Calculated properties

HSE06 hybrid DFT predicts that the (100) surface of LaPdGeN [P4/nmm] (5.9 Å film) has a vacuum work function of 2.97 eV.
DFT (PBEsol) predicts that the CrI₃Rb (100) surface [C2/m, monoclinic] (6.8 Å thick film) has a vacuum work function of 3.57 eV.
rev-vdW-DF2 gives the Cu₂GaPtSc₄ (101̄0) surface [R3̄m, rhombohedral] (6.6 Å thick film) a vacuum work function of 3.53 eV.
r2SCAN meta-GGA predicts that the (0001) surface of Au2Sn3 [P63/mmc] (6.6 Å film) has a vacuum work function of 4.11 eV.
DFT-LDA predicts that a thin (100)-oriented layer of Mg₂Ru₂Sn (thickness: approx. 10 Å, indexing: ordered cell, substitution: Cd for outermost Mg) (remark: doubtful) has a vacuum work function of 4.46 eV.
r2SCAN meta-GGA gives the ordered Sc₀.₂₅In₀.₅Ga₀.₂₅N (010) surface [C2/m, monoclinic] (4.8 Å thick film) a vacuum work function of 4.36 eV.
HSE06 hybrid DFT gives the MnP-type IrSi (110) surface (5.6 Å thick film) a vacuum work function of 4.83 eV. Measurements on IrSi (Pnma) find a work function of 5.08 eV (photoemission in UHV).
SG4 predicts that the ordered Hf₀.₂Zr₀.₈C (110) surface [I4/mmm, tetragonal] (7.0 Å thick film) has a vacuum work function of 3.71 eV.